AM05 run on ScPdNi4 (space group F-43m) finished: mean density of states in a window of roughly ±0.4 eV centred on EF = 1.288 states/eV per atom
DFT-PBEsol run on SrLaAgCu (space group F-43m) finished: bulk modulus B0 = 48 GPa
r2SCAN+rVV10 run on SnPt2SSe5 (space group P3m1) finished: lowest optical phonon frequency at Γ (imaginary shown as negative) = 21.36 cm⁻¹
DFT (r2SCAN) run on Ta3ZrW2 (space group P4/mmm), +3% uniaxial strain along [001] (remark: without LO-TO splitting) finished: top zone-centre optical mode = 185 cm⁻¹
DFT-PBEsol run on K2TeBr4I2 (space group I4/m) finished: static dielectric constant ε0 = 10.0
MACE-MPA-0 (machine-learned potential) run on V2IrCu (space group P4/mmm) finished: isotropic shear modulus μ (Hill approximation) = 75.56 GPa, VRH-averaged elastic modulus E = 199.1 GPa, elastic tensor component C11 = 304.5 GPa, elastic tensor component C12 = 107.9 GPa, elastic tensor component C13 = 152.5 GPa, elastic tensor component C33 = 211.1 GPa
PET-OMAD-S (machine-learned potential) run on vanadium aluminum carbide (space group R3m) finished: bulk modulus B0 = 169 GPa [measured: V2AlC (P63/mmc): bulk modulus = 201 GPa (powder, synchrotron X-ray diffraction in diamond-anvil cell)]
hybrid DFT (HSE06) run on hafnium germanate (space group C2/m) (remark: doubtful) finished: E_f = -2.58 eV per atom
DFT-PBEsol run on rock-salt cesium bromide finished: average volume per atom = 46.6 Å³ per atom
MS-B86bl run on spinel MgV2O4, +0.8% uniaxial strain along [001] (remark: not the ground state) finished: mean density of states in a window of roughly ±0.4 eV centred on EF = 0.489 states/eV per atom, spin polarization ratio near the Fermi energy = 99.40 %, maximum local spin moment = 1.860 μ_B [measured: MgV2O4 (Fd-3m): ordered moment = 0.47 μB (for V, the component along c, at a low temperature, by neutron diffraction, on a single crystal)]
hybrid DFT (HSE06) run on NiAs-type titanium arsenide, at 6 GPa finished: theoretical band gap Eg = 0.00 eV
DFT-PBEsol run on AgInSb (space group Ima2) finished: electrical resistivity at 300 K = 33.5 μΩ·cm
rSCAN run on Rb2AuI (space group Fm-3m) finished: E_f = -1.00 eV per atom
DFT (r2SCAN) run on TiReSn2S8 (space group C2/m) finished: lowest optical phonon frequency at Γ (imaginary shown as negative) = -35.35 cm⁻¹
DFT (r2SCAN) run on MgTiAu2 (space group P63/mmc) finished: E_f = -0.42 eV per atom
Stillinger-Weber (force field) run on ordered Cd0.25Hg0.75Se (space group Cm) finished: highest Γ-point phonon frequency of the simulation cell = 238.9 cm⁻¹, mixing enthalpy with respect to P63mc CdSe and P63mc HgSe = 0.083 meV atom⁻¹
DFT (r2SCAN) run on CuGeAsS (space group R3m) finished: lowest optical phonon frequency at Γ (imaginary shown as negative) = 66.33 cm⁻¹, κl,avg (300 K) = 14.55 W/m·K, lattice thermal conductivity perpendicular to the c axis at 300 K = 15.27 W/m·K, orientation-averaged phonon thermal conductivity at 300 K for isotopically pure material = 14.81 W/m·K
hybrid DFT (HSE06) run on Hf2Ti2CN3 (space group P4mm) finished: E_f = -1.62 eV per atom
DFT-PBEsol run on MoP2 (space group Cmc21), +2.25% shear strain between [001] and [010] (remark: doubtful) finished: electrical resistivity at 300 K = 40.9 μΩ·cm [measured: unstrained MoP2 (orthorhombic Cmc21): resistivity = 25.78 μΩ cm (single crystal, 300 K, four-probe resistivity)]
hybrid DFT (HSE06) run on Ca2SnSe2S (space group Imm2), +1.5% biaxial strain in the (001) plane finished: theoretical band gap Eg = 1.80 eV
PET-OMat-S (machine-learned potential) run on MgMnCo2 (space group P4/mmm), -2.25% biaxial strain in the (001) plane, other dimensions held (remark: without LO-TO splitting) finished: top zone-centre optical mode = 325 cm⁻¹
DFT-PBEsol run on CaLu2Ru (space group P4/mmm), on the lattice of CaY2Ru finished: out-of-plane (c-axis) ρλ product = 15.79 10⁻¹⁶ Ω m²
DFT (r2SCAN) run on TaRu3Ge2 (space group P4/mmm), +1.6% uniaxial strain along [001] (remark: without LO-TO splitting) finished: top zone-centre optical mode = 251 cm⁻¹
DFT-PBEsol run on Y2AgSn (space group Fm-3m) finished: E_f = -0.59 eV per atom